With r2SCAN, we obtain for GaMn6ZrGe5 [P-6m2] a bulk modulus K of 141 GPa. Calculations on the (40-1) surface of PbI2Cl2 [C2/c] with r2SCAN+rVV10 (remark: perhaps lowered by a distortion) yield a γ_surf of 0.14 J m⁻². With optB86b-vdW, we obtain for TeBr [C2/m] a chain binding energy of 294 meV/Å and an energy of the isolated chain relative to the most stable bulk phase of 308 meV/Å. With r2SCAN+rVV10, we obtain for the Bi2Ba5O2(110) surface [P4/mmm] a γ_surf of 0.63 J m⁻². Calculations on GaHfGe [Cmcm] with r2SCAN yield an E_form of -0.49 eV per atom. With r2SCAN, we obtain for 2H-ScCuO2 a shear modulus of 49 GPa and a Young's modulus of 133 GPa. With r2SCAN+rVV10, we obtain for half-Heusler SnPdZr a volume of 21.2 Å³ per atom. In the lab, SnPdZr (F-43m) shows a volume of 21.05 Å³/atom (diffraction). With r2SCAN+U, we obtain for Mo3Cs2O10 [C2/c] a volume of 19.6 Å³ per atom. Calculations on TaHfN [P4/nmm] with r2SCAN yield a calculated band gap of 0.00 eV. Calculations on Na2Ni3(PO4)2(OH)2 [C2/m] with r2SCAN+DMFT at 600 K, paramagnetic yield a max. local √⟨m_z²⟩ (DMFT) of 1.91 Bohr magnetons, a maximum single-axis long-lived local moment of the paramagnetic phase from DMFT of 1.89 Bohr magnetons and a DMFT band gap in the paramagnetic phase of 6.5 eV. With r2SCAN, we obtain for the mu-Fe6Ta7(01-15) surface a γ_surf of 2.99 J m⁻². With r2SCAN+U, we obtain for calcite-type VBO3 an E_form of -2.64 eV per atom. Calculations on the PtMg2(211) surface [I4/mcm] with r2SCAN yield a γ_surf of 1.23 J m⁻². Calculations on AgPSe3 [C2/m] with r2SCAN yield a volume of 24.5 Å³ per atom. Calculations on C14 Fe2Sc [P6_3/mmc] with r2SCAN yield a ρ of 5.93 g/cm^3, a ΔE vs. competing phases of 18 meV/atom, a crystal binding energy relative to isolated atoms of 4.60 eV per atom and a total DOS at the Fermi energy of 0.69 per eV per atom. Calculations on the hexagonal InN(10-10) surface with r2SCAN yield an IP of 5.23 eV.